Q: What does DFT-r2SCAN give for HoPdBi (space group F-43m) (at 300 K)?
A: The κph is 7.2 W/mK, the isotopically pure lattice thermal conductivity is 7.2 W/mK, the κL at 100 nm grain size is 4.5 W/mK, the phononic thermal diffusivity is 4.4 mm²/s, the isochoric heat capacity Cv is 1.65 MJ/(m³ K) and the heat-capacity-weighted mean anharmonic linewidth relative to frequency (%) is 0.80.

Task: estimate the DFT-r2SCAN result for Sr2Zr3O8 (space group C2/m).
Answer: ε(0) 16

Q: What does DFT-HSE06 give for DyMgIn (space group P-62m)?
A: The conductivity-to-relaxation-time ratio (undoped, a direction, 300 K) is 46 ×10¹⁸ per Ω m s, the conductivity-to-relaxation-time ratio (undoped, a direction, 600 K) is 46 ×10¹⁸ per Ω m s, the conductivity-to-relaxation-time ratio (undoped, a direction, 900 K) is 48 ×10¹⁸ per Ω m s, the intrinsic c-axis conductivity per unit relaxation time (σc/τ) at T = 300 K is 130 ×10¹⁸ per Ω m s, the intrinsic c-axis conductivity per unit relaxation time (σc/τ) at T = 600 K is 130 ×10¹⁸ per Ω m s and the intrinsic c-axis conductivity per unit relaxation time (σc/τ) at T = 900 K is 130 ×10¹⁸ per Ω m s.

Task: estimate the r2SCAN and r2SCAN+rVV10 result for CdZnTe2 (space group Cm) (remark: signs depend on the cell's orientation).
Answer: Pockels tensor component r11 (electronic part) -4.36 pm/V, Pockels tensor component r42 (electronic part) 3.59 pm/V, Pockels tensor component r23 (electronic part) 3.63 pm/V, Pockels tensor component r31 (electronic part) 2.61 pm/V, Pockels tensor component r53 (electronic part) 2.63 pm/V and Pockels tensor component r33 (electronic part) -2.16 pm/V

Q: What does r2SCAN+rVV10 and r2SCAN give for Hg3BeTe4 (space group I-42m) (remark: signs depend on the cell's orientation)?
A: The piezo coefficient d14 is -9.3 pC/N and the piezo coefficient d36 is 0.0 pC/N.

Q: What does r2SCAN+U give for Sr5Mn5O13 (space group P4/m) (at 300 K)?
A: The wavenumber below which modes carry 50% of the heat in a polycrystal with 100 nm grains is 75 cm^-1 and the wavenumber below which modes carry 90% of the heat in a polycrystal with 100 nm grains is 303 cm^-1.

Q: What does DFT-r2SCAN give for the In 3d XPS peak of ordered In0.25Ga1.75O3 (space group P-1) (reference: indium, in space group 139)?
A: The binding energy with respect to the top of the valence band is 442.48 eV, the binding energy shift ΔEB is -1.42 eV, the initial-state contribution to the core-level shift is -3.27 eV and the screening contribution to ΔEB is 1.86 eV.

Q: What does DFT-r2SCAN give for α-cristobalite GeO2 (space group P41212)?
A: The position of the strongest Raman peak is 435 cm^-1, the percentage share of the strongest Raman line in the spectrum's area is 70, the Raman efficiency (strongest line) is 260 ×10⁻⁹ per cm per sr, the total Raman scattering efficiency S is 370 ×10⁻⁹ per cm per sr and the average electronic dielectric constant is 2.78.
As measured, GeO2 (P42/mnm) has an electronic permittivity of 4.4 (along c).

Q: What does r2SCAN+rVV10 give for CsSmCdSe3 (space group Cmcm)?
A: The root mean square displacement (RMSD) of Cs along the crystallographic a axis at 298 K is 0.142 Å, the root-mean-square displacement of cesium atoms along b at 298 K is 0.132 Å, the rms vibrational amplitude of cesium in the c direction at 298 K is 0.193 Å, the root mean square displacement (RMSD) of Sm along the crystallographic a axis at 298 K is 0.091 Å, the root-mean-square displacement of samarium atoms along b at 298 K is 0.129 Å and the rms vibrational amplitude of samarium in the c direction at 298 K is 0.095 Å.

Q: What does r2SCAN + SOC give for electrons as charge carriers in AcBr3 (space group P63/m)?
A: The maximum power factor divided by relaxation time at 300 K is 3.5 ×10¹⁰ W/(m K² s), the maximum power factor divided by relaxation time at 600 K is 8.8 ×10¹⁰ W/(m K² s) and the maximum power factor divided by relaxation time at 900 K is 15 ×10¹⁰ W/(m K² s).

Q: What does DFT-r2SCAN give for LaNbO4 (space group Cmc21)?
A: The position of the strongest Raman peak is 275 cm^-1, the percentage share of the strongest Raman line in the spectrum's area is 9, the Raman efficiency (strongest line) is 180 ×10⁻⁹ per cm per sr, the total Raman scattering efficiency S is 2100 ×10⁻⁹ per cm per sr and the average electronic dielectric constant is 5.01.

Task: estimate the r2SCAN+U result for NiPt(BO3)2 (space group R-3) (at 600 K).
Answer: phonon thermal conductivity along the a axis 16 W/mK, phonon thermal conductivity along b 16 W/mK and phonon thermal conductivity parallel to c 9.0 W/mK